Calculated properties

Calculations on LiMoN2 (R3m) with r2SCAN+rVV10 yield a formation energy of -0.67 eV/atom. In the lab, LiMoN2 (R3) shows a formation enthalpy of -390 kJ/mol (high-temperature calorimetry). Calculations on LiSrGaH6 (F-43m) with r2SCAN meta-GGA yield a formation energy of -0.27 eV/atom. Calculations on FeAlO3 (R-3) with r2SCAN+U yield a formation energy of -2.51 eV/atom. With r2SCAN meta-GGA, we obtain for Cr2TaNbO8 (P2) a formation energy of -2.73 eV/atom. With r2SCAN+rVV10, we obtain for VCl2F2 (I4/mmm) a formation energy of -2.28 eV/atom. With r2SCAN meta-GGA, we obtain for Cs3NbSn5 (Cmcm) a formation energy of -0.22 eV/atom. Calculations on CsAuSn2Sb (I4mm) with r2SCAN meta-GGA yield a formation energy of -0.29 eV/atom. Calculations on Cs2O (Pnnm) with r2SCAN+rVV10 yield a formation energy of -1.14 eV/atom. Experiment gives Cs2O (R-3m) a formation enthalpy of -345.9 kJ/mol (298 K, thermochemical tables). With r2SCAN+U, we obtain for Cs3MnF6 (I4/mmm) a formation energy of -2.97 eV/atom. With r2SCAN+rVV10, we obtain for CuZn2GaSe4 (P2221) a formation energy of -0.69 eV/atom. Calculations on BaZrN2 (R-3m) with r2SCAN+rVV10 yield a formation energy of -1.43 eV/atom. With r2SCAN meta-GGA, we obtain for Zr6Ti7B16 (R-3m) a formation energy of -0.89 eV/atom.